{"compound": "hcp Ru", "space_group": "P63/mmc", "method": "r2SCAN", "volume [A^3/atom]": 13.6, "experimental value": "volume = 13.55 Å³/atom (diffraction)"}
{"compound": "BiTeCl", "space_group": "P63mc", "method": "PBE0", "calculated band-gap energy [eV]": 2.38, "experimental value": "band gap = 0.7 eV (polar hexagonal layered, optical spectroscopy)"}
{"compound": "As3CoNaO9", "space_group": "No. 9", "method": "PBE+U", "heat of formation [eV/atom]": -1.67}
{"compound": "Ba2MnS3", "space_group": "P-6", "method": "PBE", "density [g cm⁻³]": 3.207, "mean nearest-neighbour distance [Å]": 2.580, "a-axis length [Å]": 7.504, "length of lattice vector c [Å]": 4.521, "mean bond length between the Mn site and its 3 nearest neighbours [Å]": 2.324}
{"compound": "BrCsI2Pb", "space_group": "No. 47", "system": "Pmmm initial structure", "method": "LDA", "heat of formation [eV/atom]": -1.34}
{"compound": "CdZnMn4O8", "space_group": "F222", "system": "-1.5% biaxial strain in the (001) plane", "method": "PBEsol", "longest O–X distance (X = first-shell neighbor) [Å]": 2.211, "ε⊥ (normal to the (001) plane) [%]": 2.266}
{"compound": "NaCl-type protactinium mononitride", "method": "MACE-MPA-0 (machine-learned potential)", "volume [A^3/atom]": 15.2}
{"compound": "tistarite (dititanium trioxide)", "method": "LDA", "remark": "doubtful", "electronic DOS in a window of about ±0.2 eV centered on the Fermi energy [states/eV per atom]": 0.417}
{"compound": "Ga4Al4P3As5", "space_group": "Pm", "system": "-1.6% uniaxial strain along [010]", "method": "PET-OMat-S (machine-learned potential)", "volume [A^3/atom]": 22.4}
{"compound": "rubidium hexafluorostannate(IV) (Rb2SnF6)", "space_group": "No. 147", "system": "[0001]–[1-100] shear strain: +5.4%", "method": "LDA", "average electron effective mass [m_0]": 0.61}
{"compound": "CuNaO4Sc2", "space_group": "No. 12", "method": "SevenNet-0 (machine-learned potential)", "G_VRH [GPa]": 34.21, "Young's modulus (Voigt–Reuss–Hill average) [GPa]": 89.27}
{"compound": "Li6SbBi", "space_group": "R-3m", "system": "+0.5% biaxial strain in the (0001) plane", "method": "r2SCAN", "volume [A^3/atom]": 18.2}
{"compound": "Sc5AlN6", "space_group": "C2/m", "system": "+2.25% uniaxial strain along [100]", "method": "PET-OMAD-S+D3(BJ) (machine-learned potential)", "energy difference ΔE with respect to the unstrained lattice [meV/atom]": 6.496, "uniaxial stress (+ tensile, − compressive) [GPa]": 8.865}
{"compound": "ordered Sc0.25Ga0.25Al0.5N", "space_group": "No. 111", "method": "PBEsol", "lowest optical-branch frequency at the BZ center (negative for an imaginary mode) [1/cm]": 206.7, "average electronic part of the relative permittivity": 5.706, "long-wavelength refractive index n∞ averaged over polarisation directions": 2.389, "birefringence n∥ − n⊥ relative to the optic axis": 0.015}
{"compound": "CoLa2O4", "space_group": "No. 139", "system": "cell parameters taken from Nd2CoO4", "method": "PBE", "net magnetization [μ_B/atom]": 0.22}
{"compound": "ordered Mo0.75W0.25O2", "space_group": "No. 71", "system": "pressurized to 20 GPa", "method": "PBEsol", "a-axis length [Å]": 5.281, "b-axis length [Å]": 6.825, "length of lattice vector c [Å]": 6.834, "density [g cm⁻³]": 8.085, "mean nearest-neighbour distance [Å]": 1.924, "mean bond length between the Mo site and its 6 nearest neighbours [Å]": 1.974}
{"compound": "ordered CdSe0.2Te0.8", "space_group": "No. 160", "method": "revTPSS", "directionally averaged hole effective mass (harmonic mean) [m_0]": 0.180}
{"compound": "Ni3Sb", "space_group": "No. 166", "method": "PET-OMat-S (machine-learned potential)", "lowest optical-branch frequency at the BZ center (negative for an imaginary mode) [1/cm]": 104.2}
{"compound": "Al2Co9Ge", "space_group": "No. 164", "method": "SevenNet-l3i5 (machine-learned potential)", "lowest optical-branch frequency at the BZ center (negative for an imaginary mode) [1/cm]": 80.67}
{"compound": "GeBiSbS4", "space_group": "R3m", "method": "rev-vdW-DF2", "calculated Eg (direct) [eV]": 0.253}
{"compound": "Al2BaO6Zr", "space_group": "No. 155", "method": "LDA", "average electron effective mass [m_0]": 0.84}
{"compound": "ordered Mg0.25Zn0.75S0.5Te0.5", "space_group": "No. 156", "method": "PET-OMAD-S (machine-learned potential)", "G_VRH [GPa]": 22.82, "Young's modulus (Voigt–Reuss–Hill average) [GPa]": 60.10, "c11 [GPa]": 87.34, "c12 [GPa]": 42.95, "c13 [GPa]": 33.79, "c33 [GPa]": 96.56}
{"compound": "Ga7PAs6", "space_group": "R3m", "system": "-3.6% biaxial strain in the (0001) plane, other dimensions held", "method": "PBE+D3(BJ)", "directionally averaged hole effective mass (harmonic mean) [m_0]": 0.126}
{"compound": "LuPtBi", "space_group": "P-43m", "method": "r2SCAN", "calculated band-gap energy [eV]": 0.00}
{"compound": "Ba2O6PbSn", "space_group": "No. 225", "system": "(001)-plane biaxial strain: +2%", "method": "PET-MAD-S 1.6+D3(BJ) (machine-learned potential)", "energy difference ΔE with respect to the unstrained lattice [meV/atom]": 10.45, "mean in-plane stress σ∥ (positive = tensile) [GPa]": 5.370}
{"compound": "ordered W0.5Mo0.5PI", "space_group": "No. 187", "method": "rSCAN", "electronic DOS in a window of about ±0.2 eV centered on the Fermi energy [states/eV per atom]": 0.559}
{"compound": "ordered SnS0.75Se0.25Te", "space_group": "No. 156", "system": "[11-20]–[1-100] shear strain: +1.8%", "method": "PBE+D3(BJ)", "energy difference ΔE with respect to the unstrained lattice [meV/atom]": 0.395, "τ [GPa]": 0.267}
{"compound": "Cs2Pb2ClBr5", "space_group": "Fmm2", "method": "rev-vdW-DF2", "average electron effective mass [m_0]": 0.23}
{"compound": "ordered SnS0.375Se0.375Te0.25", "space_group": "No. 6", "method": "rev-vdW-DF2", "volume [A^3/atom]": 27.9}
{"compound": "Mo3Si8Zr", "space_group": "No. 21", "method": "SevenNet-l3i5 (machine-learned potential)", "lowest optical-branch frequency at the BZ center (negative for an imaginary mode) [1/cm]": 96.55}
{"compound": "ordered PbS0.5Te0.5", "space_group": "No. 123", "method": "MACE-MPA-0 (machine-learned potential)", "heat of formation [eV/atom]": -0.41}
{"compound": "ordered Sn1.5Ge0.5SiN4", "space_group": "No. 5", "system": "under uniaxial strain of +0.8% in the [010] direction", "method": "PBE", "directionally averaged hole effective mass (harmonic mean) [m_0]": 1.579, "energy difference ΔE with respect to the unstrained lattice [meV/atom]": 0.270, "uniaxial stress (+ tensile, − compressive) [GPa]": 0.909}